Pd2HfSi (#194) by DFT-r2SCAN => resistivity from phonons at 300 K (in the basal plane) 29.63 μΩ cm, resistivity from phonons at 300 K (along c) 117.0 μΩ cm, electron-phonon coupling constant λ 0.703, electrons' mean free path at 300 K 5.044 nm
Cu2ScY (#123) by DFT-r2SCAN => resistivity from phonons at 300 K (in the basal plane) 21.65 μΩ cm, resistivity from phonons at 300 K (along c) 28.90 μΩ cm, electron-phonon coupling constant λ 0.433, electrons' mean free path at 300 K 5.071 nm
In2Pd4YCa (#187) by DFT-r2SCAN => resistivity from phonons at 300 K (in the basal plane) 10.91 μΩ cm, resistivity from phonons at 300 K (along c) 25.28 μΩ cm, electron-phonon coupling constant λ 0.312, electrons' mean free path at 300 K 9.712 nm
Al3PtLu2 (#166) by DFT-r2SCAN => resistivity from phonons at 300 K (in the basal plane) 23.45 μΩ cm, resistivity from phonons at 300 K (along c) 16.88 μΩ cm, electron-phonon coupling constant λ 0.365, electrons' mean free path at 300 K 6.614 nm
CuNb (#123) by DFT-r2SCAN => resistivity from phonons at 300 K (in the basal plane) 11.76 μΩ cm, resistivity from phonons at 300 K (along c) 24.02 μΩ cm, electron-phonon coupling constant λ 0.679, electrons' mean free path at 300 K 4.707 nm
Pt2Nb3Mo3 (#155) by DFT-r2SCAN (remark: doubtful) => resistivity from phonons at 300 K (in the basal plane) 177.9 μΩ cm, resistivity from phonons at 300 K (along c) 197.2 μΩ cm, electron-phonon coupling constant λ 1.514, electrons' mean free path at 300 K 0.862 nm
AgMgSr4 (#123) by DFT-r2SCAN => resistivity from phonons at 300 K (in the basal plane) 28.35 μΩ cm, resistivity from phonons at 300 K (along c) 27.77 μΩ cm, electron-phonon coupling constant λ 0.323, electrons' mean free path at 300 K 8.168 nm
MgIn (#123) by DFT-r2SCAN => resistivity from phonons at 300 K (in the basal plane) 5.302 μΩ cm, resistivity from phonons at 300 K (along c) 6.228 μΩ cm, electron-phonon coupling constant λ 0.502, electrons' mean free path at 300 K 15.14 nm
Rh (#194), -2% biaxial strain in the (0001) plane by DFT-PBEsol => resistivity from phonons at 300 K (in the basal plane) 6.427 μΩ cm, resistivity from phonons at 300 K (along c) 5.740 μΩ cm, electron-phonon coupling constant λ 0.382, electrons' mean free path at 300 K 6.989 nm; vs experimental value: unstrained Rh (Fm-3m): resistivity = 4.51 μΩ cm (293 K, cold worked), electron–phonon coupling constant = 0.27 (empirical, from tunnelling, Tc and specific heat); unstrained Rh (fcc, Fm-3m): resistivity = 4.3 μΩ cm (273 K)
W2P3 (#187) by DFT-r2SCAN => resistivity from phonons at 300 K (in the basal plane) 27.09 μΩ cm, resistivity from phonons at 300 K (along c) 132.4 μΩ cm, electron-phonon coupling constant λ 0.325, electrons' mean free path at 300 K 7.268 nm
Co3Ru3NbTa (#99) by DFT-r2SCAN => resistivity from phonons at 300 K (in the basal plane) 23.31 μΩ cm, resistivity from phonons at 300 K (along c) 32.65 μΩ cm, electron-phonon coupling constant λ 0.588, electrons' mean free path at 300 K 4.477 nm
TiZn3 (P63/mmc) by DFT-PBEsol => resistivity from phonons at 300 K (in the basal plane) 31.19 μΩ cm, resistivity from phonons at 300 K (along c) 32.68 μΩ cm, electron-phonon coupling constant λ 0.413, electrons' mean free path at 300 K 6.099 nm
ZnAgY4 (#123) by DFT-r2SCAN => resistivity from phonons at 300 K (in the basal plane) 91.32 μΩ cm, resistivity from phonons at 300 K (along c) 168.7 μΩ cm, electron-phonon coupling constant λ 0.488, electrons' mean free path at 300 K 2.546 nm
Ni2LaAs2 (#164) by DFT-PBEsol => resistivity from phonons at 300 K (in the basal plane) 22.43 μΩ cm, resistivity from phonons at 300 K (along c) 24.38 μΩ cm, electron-phonon coupling constant λ 0.333, electrons' mean free path at 300 K 6.767 nm
Ga2ZnPdY (#119) by DFT-r2SCAN => resistivity from phonons at 300 K (in the basal plane) 23.31 μΩ cm, resistivity from phonons at 300 K (along c) 19.39 μΩ cm, electron-phonon coupling constant λ 0.576, electrons' mean free path at 300 K 5.593 nm
HfTi6SiC4 (#187) by DFT-r2SCAN => resistivity from phonons at 300 K (in the basal plane) 24.61 μΩ cm, resistivity from phonons at 300 K (along c) 182.3 μΩ cm, electron-phonon coupling constant λ 0.373, electrons' mean free path at 300 K 8.216 nm
GaInTe2 (#123), at 1.5 GPa by DFT-PBEsol => resistivity from phonons at 300 K (in the basal plane) 21.41 μΩ cm, resistivity from phonons at 300 K (along c) 19.30 μΩ cm, electron-phonon coupling constant λ 0.715, electrons' mean free path at 300 K 7.308 nm
Ta2Nb2CN3 (#156), on the lattice of Nb2Mo2CN3 by DFT-PBEsol => resistivity from phonons at 300 K (in the basal plane) 33.77 μΩ cm, resistivity from phonons at 300 K (along c) 276.5 μΩ cm, electron-phonon coupling constant λ 0.859, electrons' mean free path at 300 K 2.956 nm
AlB2-type VB2 by DFT-r2SCAN => resistivity from phonons at 300 K (in the basal plane) 9.192 μΩ cm, resistivity from phonons at 300 K (along c) 6.430 μΩ cm, electron-phonon coupling constant λ 0.314, electrons' mean free path at 300 K 9.521 nm; vs experimental value: resistivity = 23 μΩ cm (298 K), resistivity = 13 μΩ cm (295 K, handbook value)
Ti2W2GeSi7 (#99) by DFT-PBEsol => resistivity from phonons at 300 K (in the basal plane) 15.83 μΩ cm, resistivity from phonons at 300 K (along c) 25.57 μΩ cm, electron-phonon coupling constant λ 0.326, electrons' mean free path at 300 K 9.688 nm
VTiAs (#129) by DFT-r2SCAN => resistivity from phonons at 300 K (in the basal plane) 29.70 μΩ cm, resistivity from phonons at 300 K (along c) 120.7 μΩ cm, electron-phonon coupling constant λ 0.431, electrons' mean free path at 300 K 6.550 nm
InTi2N (#166) by DFT-PBEsol => resistivity from phonons at 300 K (in the basal plane) 50.23 μΩ cm, resistivity from phonons at 300 K (along c) 46.56 μΩ cm, electron-phonon coupling constant λ 1.340, electrons' mean free path at 300 K 4.793 nm
Al2Y (#194) by DFT-PBEsol => resistivity from phonons at 300 K (in the basal plane) 31.77 μΩ cm, resistivity from phonons at 300 K (along c) 24.33 μΩ cm, electron-phonon coupling constant λ 0.361, electrons' mean free path at 300 K 6.005 nm
AlCuIr2 (#123) by DFT-r2SCAN => resistivity from phonons at 300 K (in the basal plane) 17.98 μΩ cm, resistivity from phonons at 300 K (along c) 17.31 μΩ cm, electron-phonon coupling constant λ 0.353, electrons' mean free path at 300 K 5.137 nm
ZnCuRhHf (#119) by DFT-r2SCAN => resistivity from phonons at 300 K (in the basal plane) 46.25 μΩ cm, resistivity from phonons at 300 K (along c) 153.7 μΩ cm, electron-phonon coupling constant λ 0.262, electrons' mean free path at 300 K 7.179 nm
AlGaNiPd (#99) by DFT-r2SCAN => resistivity from phonons at 300 K (in the basal plane) 10.10 μΩ cm, resistivity from phonons at 300 K (along c) 11.97 μΩ cm, electron-phonon coupling constant λ 0.485, electrons' mean free path at 300 K 10.18 nm
NiCu2Ba (#160), on the lattice of BaIr2Ni by DFT-PBEsol => resistivity from phonons at 300 K (in the basal plane) 8.425 μΩ cm, resistivity from phonons at 300 K (along c) 43.19 μΩ cm, electron-phonon coupling constant λ 0.207, electrons' mean free path at 300 K 12.05 nm
2H-Au by DFT-PBEsol => resistivity from phonons at 300 K (in the basal plane) 2.863 μΩ cm, resistivity from phonons at 300 K (along c) 3.101 μΩ cm, electron-phonon coupling constant λ 0.207, electrons' mean free path at 300 K 29.38 nm; vs experimental value: Au (Fm-3m): resistivity = 2.4 μΩ cm (300 K), electron–phonon coupling constant = 0.13 (femtosecond pump-probe reflectivity); Au (fcc, Fm-3m): resistivity = 2.19 μΩ cm (273 K)
SnNi6As (#123) by DFT-r2SCAN => resistivity from phonons at 300 K (in the basal plane) 28.23 μΩ cm, resistivity from phonons at 300 K (along c) 42.99 μΩ cm, electron-phonon coupling constant λ 0.228, electrons' mean free path at 300 K 5.927 nm
Zr2Se (P63/mmc) by DFT-r2SCAN (remark: doubtful) => resistivity from phonons at 300 K (in the basal plane) 92.68 μΩ cm, resistivity from phonons at 300 K (along c) 180.3 μΩ cm, electron-phonon coupling constant λ 0.308, electrons' mean free path at 300 K 3.686 nm
Cd5Rb (#191) by DFT-r2SCAN => resistivity from phonons at 300 K (in the basal plane) 64.77 μΩ cm, resistivity from phonons at 300 K (along c) 15.43 μΩ cm, electron-phonon coupling constant λ 0.966, electrons' mean free path at 300 K 5.476 nm
ZnMo4SiC2 (#187), on the lattice of Mo4ZnGaC2 by DFT-r2SCAN => resistivity from phonons at 300 K (in the basal plane) 35.55 μΩ cm, resistivity from phonons at 300 K (along c) 311.9 μΩ cm, electron-phonon coupling constant λ 1.053, electrons' mean free path at 300 K 2.591 nm